First-principles data

| Formula | Space group | System | expt. | Functional | Remark | Largest local spin magnetic moment μ_spin [Bohr magnetons] |
|---|---|---|---|---|---|---|
| RaMn2Bi2 | I4/mmm | - | - | PBEsol | - | 3.865 |
| Mn8Si | I4/mmm | neutral Si on the Mn site (next to 11 Mn and 1 Si), 27-atom cell | - | r2SCAN | doubtful: the cells may be in different spin or electronic states, so their differences needn't come from the stated change | 2.638 |
| Ag2RuBr6 | R-3 | - | - | LDA | - | 1.176 |
| Ba2NiN2 | I4/mmm | - | - | HSE06 | - | 1.269 |
| Ca2NiWO6 | P21/c | - | ordered moment 1.94 μB (for Ni, at 10 K, by neutron diffraction, on a powder) | HLE16 | - | 1.501 |
| Ni2Ge3O8 | C2/m | (110) slab, 9.8 Å film | - | r2SCAN | - | 1.679 |
| Sr3Ta2O8 | R-3m | neutral missing Sr atom (4-fold site), 52-atom cell | - | AM05 | doubtful: the cell's symmetry or starting geometry may have kept it from a lower structure | 0.344 |
| BaScV2O8 | P-3m1 | - | - | HSE06 | - | 0.184 |